Computed values

ruthenium nickel germanide RuNi2Ge [Fm-3m] by PET-OMat-S (machine-learned potential) => energy of formation 0.09 eV/atom
zirconium molybdenum platinum silicide ZrMoPt4Si6 [Pm] by WC (remark: doubtful: it includes the strain energy of another functional's geometry) => energy of formation -0.71 eV/atom
lead silicide PbSi9 [I-4] by PET-OMat-S (machine-learned potential) => energy of formation 0.12 eV/atom
CaLaTi2O6 [Fm-3m] by r²SCAN (remark: doubtful: it includes the strain energy of another functional's geometry) => energy of formation -3.49 eV/atom
Ga4N3P [P-43m] by optB88-vdW => energy of formation -0.36 eV/atom
intermetallic Mg3Sn [Pm-3m] by PET-MAD-S 1.6 (machine-learned potential) => energy of formation -0.15 eV/atom
ordered Zr0.5Ti0.5Si [Cmmm] by r2SCAN+rVV10 (remark: doubtful: it includes the strain energy of another functional's geometry) => energy of formation -0.52 eV/atom
GeTe [Ibam] by DFT-LDA (remark: doubtful: it includes the strain energy of another functional's geometry) => energy of formation 0.12 eV/atom; vs measured: GeTe (R3m): formation enthalpy -7.8 kcal/mol, or -0.169 eV/atom (298 K)
chromium aluminum carbide CrAlC [R-3m] by rev-vdW-DF2 => energy of formation 0.48 eV/atom
alpha-quartz SiO2 [P3121] by GGA-PBE => energy of formation -2.80 eV/atom; vs measured: formation enthalpy -910.6 kJ/mol, or -3.146 eV/atom (298.15 K, CODATA key value)
intermetallic Mn2PtGa [Pmmm] by MACE-MPA-0 (machine-learned potential) => energy of formation -0.30 eV/atom
intermetallic Pt4CoAl3 [P3m1] by MACE-MPA-0 (machine-learned potential) => energy of formation -0.57 eV/atom
SiZrO4 [Cmmm] by GGA-PBEsol => energy of formation -2.99 eV/atom; vs measured: SiZrO4 (zircon, I41/amd): formation enthalpy -2033.4 kJ/mol (298 K)
manganese zinc oxide MnZnO2 [Pmc2_1] by GGA-PBE => energy of formation -1.37 eV/atom
HfCo2PdSi4 [Pm] by GGA-PBE => energy of formation -0.41 eV/atom
Ge2Y2Te5 [P-3m1] by RPBE (remark: doubtful: it includes the strain energy of another functional's geometry) => energy of formation -0.74 eV/atom